Formula, Space group, Case, Functional, Remark, Result, expt.
ordered Hf0.5Zr0.5TeSe, -, two-dimensional (2D) nanosheet, hybrid DFT (HSE06), "doubtful: the step to a band edge, which was taken from another method's bands, may not hold here", E_vac − E_CBM 4.74 eV, -
rhombohedral C2 N3 Zr5, R-3m, -2.4% biaxial strain in the (0001) plane, DFT-PBEsol, -, volume per atom 11.8 Å^3/atom, -
cubic Ge1 O2, Pa-3, at 6 GPa, DFT-PBEsol, -, volume per atom 8.5 Å^3/atom, Ge1 O2 (P42/mnm) at ambient pressure: volume = 9.26 Å³/atom (diffraction)
tetragonal Cu4 Mg1 S5, I-4, -, DFT (r2SCAN), -, electronic density of states near the Fermi level (within about 0.2 eV) 0.716 states/eV per atom, -
ordered W0.25Mo0.75S0.25Se1.75, -, "two-dimensional (2D) nanosheet, +2% biaxial strain in its plane", HSE06@PBE, -, calculated direct band gap 1.797 eV, -
Sr2Cr4O9F2, C2/m, -, DFT (r2SCAN), -, maximum local spin moment 2.250 μB, -
La3Ni2B2N3, I4/mmm, +1.2% biaxial strain in the (001) plane, DFT (r2SCAN), -, relative change in the (001) interplanar spacing -0.991 %, -
TaPt2Te6, C2/m, at 3 GPa, rev-vdW-DF2, -, volume per atom 25.2 Å^3/atom, -
hexagonal Mo1 Se4 V1, P-6m2, -1.5% biaxial strain in the (0001) plane, rev-vdW-DF2, -, relative change in the (0001) interplanar spacing 0.627 %, -
cubic ordered Mg0.5Zn0.5In2O4, F-43m, -, PET-OMat-S (machine-learned potential), -, volume per atom 13.3 Å^3/atom, -
tetragonal Mo1 Ta1 W2, P4/mmm, -, DFT-PBEsol, -, Debye temperature from elastic constants 364.5 K, -
tetragonal Br3 Cs1 Pb1, I4/mcm, -, PET-OMAD-S (machine-learned potential), -, total energy with respect to the Pm-3m structure -17.69 meV atom⁻¹, -
monoclinic Ga1 N6 Sc4 Y1, C2, -, DFT-PBEsol, -, calculated Eg 0.43 eV, -
galena (PbS), Fm-3m, -, DFT (r2SCAN), without LO-TO splitting, ω_max(Γ) 47 1/cm, "highest zone-centre phonon = 65.04 cm⁻¹ (300 K, zone-centre TO phonon)"
fcc Co, -, "+2.4% biaxial strain in the (001) plane, other dimensions held", DFT (r2SCAN), -, "electronic density of states near the Fermi level (within about 0.2 eV) 0.665 states/eV per atom; average Fermi velocity 5.240 10⁵ m/s; spin polarisation near the Fermi level -60.78 %; maximum local spin moment 1.935 μB; ΔE vs. the undeformed cell 16.32 meV atom⁻¹; average in-plane normal stress (+ tensile, − compressive) 9.774 GPa", "Co (cubic close-packed (fcc), nanocrystalline, Fm-3m): ordered moment = 1.8 μB (film, 21.6 nm, for Co, 300 K, SQUID magnetometry)"
monoclinic Se4 W1 Zr1, Pc, -, DFT-PBE, -, electronic density of states near the Fermi level (within about 0.4 eV) 0.520 states/eV per atom, -
monoclinic Nb2 O9 Rb3 Ta1, Cm, -, DFT (LDA), -, electron effective mass m* 0.50 m_0, -
monoclinic O8 Ru3 W1, P2/m, +1.5% biaxial strain in the (001) plane, DFT (r2SCAN), -, maximum distance from O to its first-shell neighbors 2.080 Å; relative change in the (001) interplanar spacing -2.226 %, -
tetragonal ordered Sn0.25Ge0.25Si0.5N, I-4, -, DFT-PBEsol, -, volume per atom 12.5 Å^3/atom, -
trigonal Al2 La1 O6 Yb1, P-3m1, -, hybrid DFT (HSE06), 4f levels left out, calculated Eg 5.14 eV, -
rhombohedral In1 O3 Y1, R32, -, DFT (LDA), -, lowest optical-branch frequency at the BZ center (negative for an imaginary mode) 140.3 1/cm, -
rhombohedral P3 Sn1, R-3m, -, DFT-PBEsol, -, lowest optical-branch frequency at the BZ center (negative for an imaginary mode) 65.91 1/cm, -
trigonal ordered InSe0.75S0.25, P-3m1, P-3m1 order with 17% unlike pairs, hybrid DFT (HSE06), -, calculated Eg 1.27 eV, -
4H-Ge, -, +1.5% biaxial strain in the (10-10) plane, DFT-PBEsol, "doubtful: the k-mesh, or the interpolation on it, may be too coarse", lowest optical-branch frequency at the BZ center (negative for an imaginary mode) 47.11 1/cm, -
trigonal Al1 In2 N3, P3m1, -, AM05, -, reciprocal of the direction-averaged inverse hole effective mass 0.220 m_0, -
Si5C3Ge2, R3m, +3% biaxial strain in the (0001) plane, PET-OMAD-S (machine-learned potential), -, volume per atom 14.4 Å^3/atom, -
hexagonal Ag1 Au1, P-6m2, -, DFT-PBE, -, Debye temperature from elastic constants 175.9 K, -
cubic Mg1 Te1, F-43m, -, PBE+D3(BJ), -, E_form -0.80 eV per atom, "Mg1 Te1 (P63mc): formation enthalpy = -208 kJ/mol (powder, tabulated experimental enthalpy)"
hexagonal ordered Sb0.5As1.5In, P-6m2, -, DFT-PBE, -, E_form 0.06 eV per atom, -
trigonal Mo1 Re1 S2 Se2, P3m1, -, PBE+D3(BJ), -, density of states at the Fermi energy 0.513 states/eV per atom, -
tetragonal H4 Nb2 Zr1, I4_1/a, -, PBE+D2, -, electronic density of states near the Fermi level (within about 0.4 eV) 0.444 states/eV per atom, -
cubic Br1 Rb1, Pm-3m, -2% biaxial strain in the (001) plane, DFT (LDA), -, crystallographic density Dx 4.528 g/cm³; mean NN distance 3.403 Å; shortest Rb–neighbor distance in the first coordination shell 3.403 Å; maximum distance from Rb to its first-shell neighbors 3.403 Å; relative change in the (001) interplanar spacing 1.147 %, "unstrained Br1 Rb1 (face-centred cubic, Fm-3m): density = 3.35 g/cm³"